| formula | symmetry | system | expt. | theory | average volume per atom [A^3/atom] |
|---|---|---|---|---|---|
| Ti$_4$Zn | No. 139 | - | - | r2SCAN+D3(BJ)-ATM | 16 |
| InGa5Se5S | Cm | at 2 GPa | - | rVV10 | 24 |
| TaW$_2$B$_6$ | No. 166 | - | - | PBEsol | 9 |
| YIn$_2$AlN$_4$ | No. 65 | - | - | r²SCAN | 12 |
| BaFeRuO6 | P312 | - | - | PET-OMat-S (machine-learned potential) | 15 |
| CoPtSe$_4$ | No. 10 | +3% uniaxial strain along [010] | - | r2SCAN+rVV10 | 19 |
| AgPN$_2$ | No. 122 | at 16 GPa | - | LDA | 10 |
| InGaSbN | No. 129 | - | - | GAM | 23 |
| NaLa$_2$C$_3$O$_9$F | No. 187 | - | - | SevenNet-l3i5 (machine-learned potential) | 13 |
| rhombohedral antimony | - | +0.5% biaxial strain in the (11-20) plane | unstrained Sb (R-3m): volume = 30.14 Å³/atom (diffraction) | LDA | 30 |
| Y$_2$SnC | No. 166 | - | - | PBEsol | 22 |
| PbAl2O4 | P6322 | - | PbAl2O4 (P1): volume = 14.14 Å³/atom (diffraction) | HSE06 | 14 |
| WSe3 | Im-3 | - | - | MACE-MPA-0 (machine-learned potential) | 23 |
| zinc-blende boron arsenide | - | +1.5% uniaxial strain along [001] | unstrained BAs (F-43m): volume = 13.63 Å³/atom (diffraction) | r2SCAN+D3(BJ)-ATM | 14 |
| TaAlB | No. 63 | - | - | r²SCAN | 12 |
| BiSe | Fm-3m | - | volume = 26.87 Å³/atom (diffraction) | PBEsol | 28 |
| tungsten disilicide | No. 70 | - | WSi2 (I4/mmm): volume = 13.48 Å³/atom (diffraction) | PBEsol | 13 |
| Ti$_2$TaBi | No. 123 | - | - | HSE06 | 19 |
| Ti$_4$C$_3$N | No. 221 | - | - | MS2 | 10 |
| VCr$_2$Rh$_9$ | No. 164 | - | - | PET-OMat-S (machine-learned potential) | 14 |
| Al4PAs3 | Pmm2 | - | - | PET-MAD-S 1.6 (machine-learned potential) | 22 |
| Sc$_2$RuNi | No. 123 | - | - | OFR2 | 16 |
| GaHBr | Immm | - | - | r²SCAN | 28 |
| Cs$_6$B$_2$AsP$_3$ | No. 1 | - | - | PBEsol | 36 |